{"formula": "InGaBAs3", "sg": "Imm2, #44", "case": "Ge replacing As (next to 2 B), sublattice concentration 1/15", "xc": "r2SCAN meta-GGA", "substitution energy E_sub [eV]": 0.70}
{"formula": "Cd4ZnS5", "case": "(010) surface slab, thickness ≈ 10 Å, indexed as {110} in the underlying cubic cell, Se substituted for the outermost S", "xc": "HSEsol", "ionisation energy [eV]": 6.24}
{"formula": "RhTeBr", "sg": "C2/m, #12", "case": "nanosheet, 1 layer thick", "xc": "TASK", "direction-averaged hole mass m_h (harmonic mean) [m0]": 5.015}
{"formula": "Ir8Te5S7", "sg": "P1, #1", "xc": "DFT (PBEsol)", "ΔH_f [eV per atom]": -0.14}
{"formula": "delafossite CuGaO2", "sg": "R-3m", "xc": "r²SCAN+D3(BJ)", "calculated largest eigenvalue gap in the neighborhood of the Fermi level [eV]": 1.343, "calculated highest occupied to lowest unoccupied eigenvalue gap [eV]": 1.343, "measured": "band gap 2.55 eV (powder, optical absorption)"}
{"formula": "PdNi2Sn4", "sg": "C2/m, #12", "xc": "HSE06 hybrid DFT", "remark": "doubtful: it includes the strain energy of another functional's geometry", "ΔH_f [eV per atom]": -0.36}
{"formula": "CaFeNiAs2", "case": "(100) film, about 8 Å thick", "xc": "DFT (PBEsol)", "remark": "not the ground state", "cell length a [angstrom]": 3.973, "cell parameter along the b axis [angstrom]": 10.20, "average distance from each atom to its closest neighbor [angstrom]": 2.409, "vertical distance between the top and bottom atoms [angstrom]": 6.760}
{"formula": "Ba2YS3(010) slab", "sg": "C2/m, #12", "case": "6.3 Å thick", "xc": "r2SCAN meta-GGA", "calculated band gap [eV]": 0.00}